Simulation summary

trigonal ordered ZrS1.5Se0.5 (space group No. 156), substitutional phosphorus impurity at the sulfur site (site 2 of 3), 1 in 12 / PBE+D3(BJ) / substitutional energy 2.02 eV
Mg4SnPbP4 (space group I-42m) / DFT (PBE) / near-Fermi-level density of states (DOS, window half-width ≈ 0.4 eV) 0.417 states/eV per atom / highest Γ-point phonon frequency of the simulation cell 260.1 1/cm
triclinic PbPt2O4 (space group No. 2), substitutional tin impurity at the platinum site (site 3 of 4), 1 in 8 / DFT (r2SCAN) (remark: doubtful: it includes the strain energy of another functional's geometry) / substitutional energy -0.95 eV
ordered Al0.25In0.75Se, 2D sheet / hybrid DFT (HSE06) (remark: doubtful) / ionisation energy 5.88 eV
tetragonal ordered Ge0.5Si0.5O2(110) surface (space group No. 109), 4.3 Å film / DFT (PBE) / E_vac − E_CBM 5.43 eV
tetragonal NiCoSi4 (space group No. 123), substitutional indium impurity at the silicon site, under -1% of biaxial strain in the (001) plane, 1 in 16 / DFT (PBEsol) / unit-cell edge length a 3.733 Å / unit-cell parameter c 5.535 Å / mean distance between the dopant and its 4 nearest neighbours 2.433 Å / ΔV_atom/V_atom 2.527 %
orthorhombic PdS2(010) surface (space group No. 61), 8.4 Å film / DFT (LDA) / surface formation energy 0.80 J m⁻²
beta-Ag2Te(001) surface, 15.2 Å film / DFT (r2SCAN) (remark: doubtful: the gap is so narrow that the bands may be crossed or inverted) / computed direct band gap 0.075 eV
TiNb2Al9 (space group C2/m) / r2SCAN+rVV10 (remark: doubtful: it includes the strain energy of another functional's geometry) / ΔH_f -0.47 eV/atom
3R-WS2 (space group No. 160), 2D sheet, 2 layers / HSE06@PBE (remark: doubtful) / ionisation energy 5.41 eV; vs expt.: WS2 (R3m): ionisation energy 5.74 eV (film, 1 layer)
hexagonal Co4YB (space group No. 191) / DFT (PBEsol) / volumetric mass density 7.849 g/cm^3 / nearest-neighbor distance averaged over all atoms 2.225 Å / unit-cell edge length a 4.926 Å / unit-cell parameter c 6.754 Å / average distance between Co and its 2 nearest neighbours 2.120 Å; vs expt.: a = 5.026 Å (CeCo4B type, 298 K)
monoclinic Ga3Al3As2P4 (space group No. 8) / GFN1-xTB (tight binding) / incompressibility 63 GPa
delta-Ni2Al3 (space group No. 164), neutral aluminum-site vacancy (6-fold site), 30-atom cell, Ni-rich / RPBE (remark: doubtful: it includes the strain energy of another functional's geometry) / defect formation energy 1.76 eV
orthorhombic ordered Sn0.5Ge0.5Se (space group No. 26), 2D sheet, 1 layer / DFT (LDA) / ΔH_f -0.16 eV/atom
rhombohedral ordered Ge2.5Si0.5N4 (space group No. 166), neutral germanium-site vacancy (6-fold site), 28-atom cell, from the pure elements / MACE-MPA-0 (machine-learned potential) / defect formation energy 6.68 eV
orthorhombic FeB4(010) surface, 7.9 Å film / r2SCAN+rVV10 (remark: doubtful) / near-Fermi-level density of states (DOS, window half-width ≈ 0.2 eV) 0.335 states/eV per atom
TaW2Mo2C5 (space group P3m1), V substituting for W (site 1 of 2), 1 in 8 / PET-OMAD-S (machine-learned potential) / substitutional energy 0.04 eV
tetragonal Au2Hf (space group No. 139), substitutional vanadium impurity at the hafnium site, 1 in 9 / DFT (PBEsol) / near-Fermi-level density of states (DOS, window half-width ≈ 0.4 eV) 0.539 states/eV per atom
ilmenite-type NbLiO3 (space group No. 148) / HSE06@PBE / computed bandgap energy 5.84 eV; vs expt.: NbLiO3 (R3c): optical gap 3.85 eV (optical absorption)
trigonal ordered W0.5Mo0.5N (space group No. 156) / DFT (PBEsol) / incompressibility 302 GPa
orthorhombic CuNi2Ir (space group No. 47) / PET-OMat-S (machine-learned potential) / incompressibility 202 GPa
sulvanite-type Cu3TaS4 (space group P-43m), Ni substituting for Cu, 1 in 12 / DFT (PBE) (remark: doubtful: it includes the strain energy of another functional's geometry) / substitutional energy 0.49 eV
3C-AlN(110) surface, 18.6 Å film / DFT (PBEsol) / nearest-neighbor distance averaged over all atoms 1.871 Å / film thickness (nucleus to nucleus) 17.00 Å / shortest interatomic contact 1.787 Å
orthorhombic Ni5Co4Fe3 (space group No. 25) / DFT (PBEsol) / ΔH_f -0.04 eV/atom
rock-salt HfC / DFT (r2SCAN) / near-Fermi-level density of states (DOS, window half-width ≈ 0.4 eV) 0.125 states/eV per atom
trigonal VWS3Se (space group No. 156), neutral sulfur-site vacancy (site 3 of 3), 24-atom cell / PBE+D3(BJ) / average outward displacement of the defect's nearest neighbors -0.037 Å / maximum change in position of a host atom 0.046 Å
trigonal Al2InN3(11-20) surface (space group No. 156), 4.9 Å film / DFT (PBE) / surface formation energy 1.66 J m⁻²
hexagonal TaN(10-10) surface (space group No. 189), 15.1 Å film / DFT (PBEsol) (remark: doubtful: it includes the strain energy of another functional's geometry) / surface formation energy 3.70 J m⁻²
orthorhombic Cd3F2Br2Cl2 (space group No. 69) / DFT (PBEsol) / cell volume per atom 28.1 Å³ per atom
orthorhombic ordered Zr0.5Ti0.5O2 (space group No. 26), neutral antisite titanium on the zirconium sublattice, 24-atom cell / r2SCANh / computed largest spacing between adjacent energy levels near the Fermi level 4.006 eV / computed occupied-unoccupied gap 4.006 eV; vs expt.: undoped Zr0.5Ti0.5O2 (alloy, Pbcn): band gap 3.65 eV (diffuse reflectance at room temperature)
monoclinic ordered Sn0.5Ge0.5Se2 (space group No. 12), 2D sheet, 2 layers / DFT (LDA) / ionisation energy 5.90 eV
trigonal AlInPAs (space group No. 156) / DFT (PBEsol) / unit-cell edge length a 4.077 Å / unit-cell parameter c 6.691 Å / volumetric mass density 4.272 g/cm^3 / nearest-neighbor distance averaged over all atoms 2.436 Å / shortest interatomic contact 2.370 Å